r2SCAN meta-GGA predicts that CrB-type SrSi (Cmcm) (no spin) has a volume per atom of 27.7 Å3/atom. In the lab, SrSi (Cmcm) shows a volume of 27.64 Å³/atom (diffraction).

r2SCAN meta-GGA predicts that Be4HgZnP4(103) surface (P-4m2) (remark: perhaps lowered by a distortion) has a γ_surf of 0.55 J m-2.

r2SCAN+U predicts that Fe16Ti7O32 (P-4) has a D_calc of 4.63 g/cm³ and a ΔE vs. competing phases of 66 meV atom⁻¹.

r2SCAN meta-GGA gives TiTa2AgZnSn2Ge (P4) a magnetization M of 0.03 μ_B/atom.

r2SCAN+U gives VSb2O6 (P-31m) a volume per atom of 11.9 Å3/atom.

r2SCAN+rVV10 predicts that HgZn4Se5(120) surface (I-4) has a γ_surf of 0.49 J m-2.

r2SCAN meta-GGA gives LaCu3O6 (R-3) a D_calc of 6.27 g/cm³, a ΔE vs. competing phases of 142 meV atom⁻¹ and an E_coh per atom of 4.58 eV atom⁻¹.

r2SCAN+U gives FeGa6CrO12 (C2/c) a magnetization M of 0.00 μ_B/atom.